DFT results

1. SrZnMnF7 in C2: DFT (r2SCAN) largest spin moment on one atom 3.750 μB
2. MgCdW2O8 in P2: PET-OMat-S (machine-learned potential) lowest optical phonon at the zone centre (negative if imaginary) 93.44 cm⁻¹
3. Sn2HfGeN4 in Cm: MACE-MPA-0 (machine-learned potential) formation energy -0.32 eV per atom
4. HfZrO4 in Pmmn, -0.75% biaxial strain in the (001) plane: DFT (r2SCAN) energy relative to the unstrained cell 2.588 meV/atom, mean in-plane stress, positive in tension -4.653 GPa
5. Sc3InN4 in C2/m, C2/m order with 42% unlike pairs: DFT (PBEsol) volume 11.5 Å³ per atom
6. MgZnTe2 in P-4m2, +2.4% biaxial strain in the (110) plane: DFT (PBE) theoretical band gap 1.32 eV
7. β-Mg3As2: hybrid DFT (HSE06) theoretical band gap 1.52 eV; vs experiment: Mg3As2 (cubic, Ia-3): band gap 2.6 eV
8. Ti2Nb2VN5 in I4mm: PET-OMat-S (machine-learned potential) elastic constant C44 40.87 GPa
9. PtNi5 in P2/m: EAM (force field) volume 11.3 Å³ per atom
10. GeS, atomically thin sheet, +1.5% uniaxial strain along a shortest lattice vector, other dimensions held: revPBE+SOC theoretical smallest direct gap 2.004 eV
11. In2GaAlAs3P in Cm: DFT (PBEsol) lattice constant a 13.64 Å, lattice constant b 4.118 Å, lattice constant c 7.122 Å, density 4.907 g/cm³, mean distance to the nearest neighbour 2.453 Å, β of the conventional cell 99.89 °
12. ZrFe6Si6 in Cmmm, +1.5% uniaxial strain along [1-100]: PET-OMat-S (machine-learned potential) volume 12.4 Å³ per atom
13. beta-SnF2 in P2_12_12_1: rev-vdW-DF2 density 4.938 g/cm³, mean distance to the nearest neighbour 2.139 Å, lattice constant b 5.373 Å, lattice constant c 8.283 Å, mean distance from the Sn site to its 2 nearest neighbours 2.141 Å; vs experiment: a = 4.989, b = 5.139, c = 8.478 Å (powder, diffraction, on the paper's own axes); SnF2 (monoclinic, C2/c): density 4.85 g/cm³
14. Al4B4N7As in Pmm2: r²SCAN+rVV10 theoretical smallest direct gap 1.558 eV
15. ScInN2 in R-3m: PET-OMat-S (machine-learned potential) volume 12.3 Å³ per atom
16. Al2SeS, sheet, -2% biaxial strain in its plane: HSE06@PBE (remark: doubtful) electron affinity 3.71 eV
17. MoAl3 in P4/mmm, on the lattice of CoAl3: DFT (r2SCAN) theoretical band gap 0.00 eV; vs experiment: unstrained MoAl3 (phase not stated): band gap 0 eV (metallic, no gap)
18. GeSiO4 in Imm2, at 2.5 GPa: DFT (PBEsol) theoretical band gap 3.91 eV
19. Ti2Si3C3Sn2 in R3m: DFT (PBEsol) (remark: doubtful: it includes the strain energy of another functional's geometry) formation energy 0.33 eV per atom
20. SnGe in P6_3mc: DFT (PBE) bulk modulus 47 GPa
21. Zr2CoCu in Pm, -1.5% uniaxial strain along [001]: EAM (force field) (remark: doubtful: it relaxed to a cell whose proportions differ from the given one's by over 8%) volume 16.2 Å³ per atom
22. Zr6Al2CO in C2/m, +2.4% biaxial strain in the (001) plane: DFT (LDA) volume 17.3 Å³ per atom
23. WSeTe in P-3m1, P-3m1 order with 14% unlike pairs: DFT (LDA) (remark: doubtful: it includes the strain energy of another functional's geometry) energy relative to the P-6m2 order with 0% unlike pairs -0.473 meV/atom
24. KNaNiF4 in Fmm2, -1% biaxial strain in the (001) plane: DFT (r2SCAN) electron effective mass 4.95 electron masses